{"compound": "ilmenite-type ZnSnO₃", "method": "r²SCAN", "mean atomic volume [Å³ per atom]": 11.5}
{"compound": "C₈H₉N₃O₂S₂", "space_group": "No. 2", "measured": "volume = 10.53 Å³/atom (293 K, diffraction)", "method": "r2SCAN+D3(BJ)", "mean atomic volume [Å³ per atom]": 10.0}
{"compound": "Sn", "space_group": "Cmcm", "system": "-3% biaxial strain in the (001) plane", "measured": "unstrained Sn (I41/amd): volume = 27.05 Å³/atom (diffraction)", "method": "GGA-PBEsol", "mean atomic volume [Å³ per atom]": 36.3}
{"compound": "LaLi5", "space_group": "F-43m", "method": "r2SCAN+SOC", "mean atomic volume [Å³ per atom]": 23.6}
{"compound": "Ti₂V₂C₃", "space_group": "No. 160", "system": "P = 3 GPa", "method": "WC", "mean atomic volume [Å³ per atom]": 10.3}
{"compound": "LuRuZn4", "space_group": "F-43m", "method": "rVV10", "mean atomic volume [Å³ per atom]": 15.6}
{"compound": "Mn₅CuGe₂", "space_group": "No. 38", "system": "uniaxially strained by -3% along [010]", "method": "r²SCAN", "mean atomic volume [Å³ per atom]": 13.6}
{"compound": "Ba₂BiBr", "space_group": "No. 166", "method": "PBEsol+D3(BJ)", "remark": "doubtful: it relaxed to a cell whose proportions differ from the given one's by over 8%", "mean atomic volume [Å³ per atom]": 37.9}
{"compound": "Y₂Co₆Al₃B", "space_group": "No. 187", "method": "GGA-PBEsol", "mean atomic volume [Å³ per atom]": 13.4}
{"compound": "MnFe₂Co₄Pt₂", "space_group": "No. 156", "system": "+2% biaxial strain parallel to (0001)", "method": "GGA-PBEsol", "mean atomic volume [Å³ per atom]": 12.4}
{"compound": "GeSi₂O₆", "space_group": "No. 21", "method": "MACE-MPA-0 (machine-learned potential)", "mean atomic volume [Å³ per atom]": 14.8}
{"compound": "Pd₁₂AuGe₃", "space_group": "No. 123", "method": "r²SCAN", "mean atomic volume [Å³ per atom]": 15.1}